First-principles data

Q: What does HSE06 give for HgAl2SnP4 (I-4)?
A: The total magnetic moment per atom is 0.0 μB/atom.

Q: What does a learned potential, on a structure that the potential relaxed and DFT didn't give for InSnSb (Pna21)?
A: The equilibrium volume V_0 from ML force field relaxation only (no DFT relaxation) is 35.15 Å³/atom, the E_f (MLIP energy and geometry, not DFT-relaxed) is -0.017 eV atom⁻¹ and the MLIP energy above competing phases (MLIP-relaxed structure, no DFT relaxation) is 111 meV per atom.

Task: estimate the PBEsol result for a (110)-oriented A15 Ta3Sb surface.
Answer: WF 4.3 eV

Task: estimate the at 0 K, r2SCAN result for RbK3Ta4O12 (Im-3m).
Answer: maximum r_ij^S 101.25 pm/V, n³r^S in the optimum orientation 1087.1 pm/V and maximum clamped EO figure of merit n³r/ε_r (ε_r in the field direction) 6.57 pm/V

Q: What does HSE06 give for YN (yttrium mononitride) (P6_3/mmc)?
A: The theoretical minimum direct energy gap is 1.20 eV and the ρ is 5.93 g/cm^3.
When YN (Fm-3m) is measured, the smallest direct gap is 1.45 eV (powder, optical absorption edge). When YN (cubic, Fm-3m) is measured, the density is 5.9 g/cm³ (theoretical density).

Task: estimate the r2SCAN result for ordered W0.5Mo0.5Ru (Pmm2).
Answer: TD-DFT reflectivity R at λ = 58.4 nm 36.5 %, TD-DFT reflectivity R at λ = 30.4 nm 1.33 %, TDDFT absorption depth at 58.4 nm 4.4 nm and TDDFT absorption depth at 30.4 nm 10.4 nm

Task: estimate the HSE06 result for ZnAlAsSe (P-3m1).
Answer: theoretical minimum direct energy gap 0.20 eV and theoretical electronic band gap E_g with SOC included 0.10 eV

Task: estimate the r2SCAN result for VRu (Pmma).
Answer: ρ 9.40 g/cm^3, E_hull (compound itself excluded from the hull) 6 meV per atom, cohesive energy E_c 5.81 eV atom⁻¹ and N(E_F) 0.44 per eV per atom